First-principles data

At the GFN1-xTB (tight binding) level, RuCo3NiSi10 [Imm2, #44] shows an atomic volume of 14 Å^3/atom. At the DFT (PBEsol) level, YAl7N8 [P4/mmm, #123] (3 GPa) shows a volumetric change of -1.283 %. At the DFT (PBE) level, Cd2SSe [P3m1, #156] (lattice fixed to that of Hg2SSe) shows a mean distance to the closest neighbouring atom of 2.631 angstrom and an average distance from the Cd site to its 4 nearest neighbors of 2.659 angstrom. According to rVV10, W [Im-3m] (-3% biaxial strain in the (001) plane) has an atomic volume of 16 Å^3/atom. As measured, unstrained W (Im-3m) has a volume of 15.85 Å³/atom (diffraction). At the DFT (PBE) level, stannite-type Cu2CoSiS4 (remark: not the ground state) shows an atomic volume of 18 Å^3/atom. Experimentally, it has a volume of 17.87 Å³/atom (diffraction). According to PET-OMAD-S (machine-learned potential), Bi3Sb2Te5 [R-3m, #166] (uniaxial [0001] strain of -1%) has an atomic volume of 31 Å^3/atom. At the rev-vdW-DF2 level, Sn2Ti2SSe7 [P3m1, #156] shows a cell length a of 3.691 angstrom, a density of 5.344 g/cm3, a mean distance to the closest neighbouring atom of 2.627 angstrom, a distance from tin to the closest atom in its first coordination shell of 2.698 angstrom and a distance from Sn to its farthest first-shell neighbor of 2.700 angstrom. At the HSE06 hybrid DFT level, Mo2SSe2Te [P3m1] shows a calculated Eg^dir of 1.221 eV. At the DFT (PBEsol) level, Ag3Cu3SnSb [Pmm2] (at 8 GPa) shows a distance from Ag to its farthest first-shell neighbor of 2.966 angstrom and a volumetric change of -6.103 %. According to DFT-LDA, MgHgS2 [R3m] (-1.6% uniaxial strain along [11-20]) has a calculated Eg^dir of 0.644 eV. At the DFT (PBE) level, PtAu2 [I4/mmm, #139] shows a ρλ figure of merit for basal-plane transport of 8.129 10⁻¹⁶ Ω m² and a product of resistivity and electron mean free path along the c direction of 11.44 10⁻¹⁶ Ω m². According to DFT (PBE), ZrVN2 [P4/mmm, #123] (lattice fixed to that of ZrTiN2) has a second-order elastic constant C12 of 167.7 GPa, a second-order elastic constant C13 of 83.56 GPa, a second-order elastic constant C33 of 482.4 GPa, a second-order elastic constant C44 of 112.9 GPa, a highest spin magnetic moment among all atomic sites of 1.428 μB and a Poisson's ratio νH in the Hill approximation of 0.240. At the DFT (PBE) level, CaY2CrO6 [R-3, #148] shows an electronic DOS in a window of about ±0.2 eV centered on the Fermi energy of 0.564 states/eV per atom, an electron spin polarization in an energy window around EF of 100 % and a highest spin magnetic moment among all atomic sites of 1.780 μB. At the MACE-MPA-0 (machine-learned potential) level, Hg4SSeTe2 [P2/m, #10] (remark: without LO-TO splitting) shows a highest optical phonon frequency at Γ of 134 cm-1. At the r2SCAN meta-GGA level, Ti2WAl5 [Pmm2, #25] shows an electronic DOS in a window of about ±0.2 eV centered on the Fermi energy of 0.525 states/eV per atom. At the PBE+U level, Rb2NaCr3F12 [R-3m] shows a cell length a of 7.473 angstrom and a c lattice constant of 18.37 angstrom.